crystal & space group & case & theory & result & experiment \\
\hline
niobium tin telluride NbSn$_{2}$Te$_{6}$ & No. 12 & - & rVV10 & volume 32.7 Å³/atom & - \\
calcium iridium nickel phosphide Ca$_{2}$IrNi$_{3}$P$_{4}$ & No. 115 & at a pressure of 16 GPa & hybrid DFT (HSE06) & volume 13.3 Å³/atom & - \\
CdGa$_{4}$Sb$_{4}$Se & No. 8 & - & SevenNet-0 (machine-learned potential) & bulk modulus 40 GPa & - \\
CS$_{2}$ & No. 62 & - & rVV10 & lowest optical phonon at the zone centre (negative if imaginary) 25.44 cm⁻¹ & - \\
barium chromium oxide BaCrO$_{4}$ & No. 88 & uniaxially strained by -0.5% along [100] & DFT (PBEsol) & energy relative to the unstrained cell 0.054 meV/atom; uniaxial stress, positive in tension -0.150 GPa & - \\
Pb2ZrSnO6 & Pmm2 & -1% biaxial strain in the (001) plane & DFT (r2SCAN) & hole mass (harmonic mean over directions) 0.956 m_e; energy relative to the unstrained cell 2.579 meV/atom; mean in-plane stress, positive in tension -2.946 GPa & - \\
C$_{10}$H$_{16}$O$_{5}$ & No. 1 & at a pressure of 2 GPa & r2SCAN+D3(BJ) & volume 7.3 Å³/atom & C10H16O5 (P1) at ambient pressure: volume 8.60 Å³/atom (200 K, diffraction) \\
C16H48Ge4In2P2 & P-1 & - & evGW0@r2SCAN & calculated smallest direct gap 6.103 eV & - \\